First-principles data

rhombohedral Ca2IP(11-20) surface (R-3m), 4.3-Å-thick slab
functional: r²SCAN
electron affinity χ: 2.07 eV

orthorhombic AsIn3PSb(0 1 0) surface (Imm2), 8.7-Å-thick slab
functional: PBEsol
electron affinity χ: 4.04 eV

Sn3SiS8 (C2/m), sheet, 2 layers
functional: LDA
electron affinity χ: 5.69 eV

hawleyite (cadmium sulfide), (1 1 0) facet, 6.2-Å-thick slab
functional: PW91
electron affinity χ: 4.14 eV
experiment: CdS (P63mc): electron affinity 4.8 eV (single crystal, photoemission)

PbCaO2 (Pmma), (100) surface, 7.4 Å film
functional: LAK
electron affinity χ: 1.54 eV

cubic lithium aluminum hydride(1 1 0) surface (P-43m), 8.5-Å-thick slab
functional: HSE06
electron affinity χ: 2.59 eV

rhombohedral BiSbTe3 (R3m), nanosheet, thickness 1 layer
functional: PBE+D3
electron affinity χ: 4.09 eV

tetragonal S2Sc2Se(1 0 0) surface (I-4m2), 7.5-Å-thick slab
functional: PBE0
electron affinity χ: 4.51 eV

tetragonal germanium(0 0 1) surface (P4_32_12), 3.6-Å-thick slab passivated with hydrogen
functional: HSE06
electron affinity χ: 2.67 eV

2H-gallium phosphide(10-10) surface, 10.1-Å-thick slab
functional: rev-vdW-DF2
electron affinity χ: 3.92 eV
experiment: GaP (cubic, F-43m): electron affinity 3.8 eV

SrFCl (P63/mmc), (11-20) surface, 4.1 Å film
functional: HSE06@PBE
electron affinity χ: 1.63 eV

trigonal Al2InN4Sc(11-20) surface (P3m1), 6.6-Å-thick slab
functional: PBE
electron affinity χ: 3.25 eV

zirconium silicate, slab cut parallel to the (001) plane, about 8 Å thick, with sulfur in place of the outermost oxygen
functional: PBEsol
electron affinity χ: 4.75 eV

Pb6S5Se (C2/m), (010) surface, 18.9 Å film
functional: PBE
electron affinity χ: 3.90 eV

ordered Zr0.5Ti0.5O2, slab cut parallel to the (001) plane, approximately 8 Å in thickness, {001}-oriented in the parent tetragonal frame, sulfur in place of the outermost oxygen
functional: HSE06
electron affinity χ: 4.96 eV

HgPbSTe (R3m), (11-20) surface, 9.6 Å film
functional: PBEsol+D3(BJ)
electron affinity χ: 3.69 eV

PbHfS3 (Pnma), (010) surface, 5.7 Å film
functional: PBE
electron affinity χ: 4.03 eV

ordered Hf0.5Zr0.5O2, slab cut parallel to the (001) plane, ~7 Å thick ({100} of the parent tetragonal lattice)
functional: revTPSS
electron affinity χ: 2.04 eV

zinc-blende aluminum antimonide(1 1 0) surface, 6.6-Å-thick slab
functional: HSE06@PBE
electron affinity χ: 4.62 eV
experiment: electron affinity 3.6 eV (single crystal, (110) face, 300 K)

NaBiO2 (C2/c), (001) surface, 9.6 Å film
functional: revPBE
electron affinity χ: 2.44 eV

GeSiP2 (Cm), sheet, 2 layers
functional: LDA
electron affinity χ: 4.32 eV

monoclinic MoNbReS6 (Cm), nanosheet, 2-layer
functional: r2SCAN+D3(BJ)
remark: doubtful
electron affinity χ: 4.65 eV

thortveitite (scandium disilicate), (1 1 0) facet, 15.4-Å-thick slab
functional: LDA
electron affinity χ: 3.62 eV

trigonal GePbSn2(11-20) surface (P3m1), 4.5-Å-thick slab
functional: LDA
electron affinity χ: 4.41 eV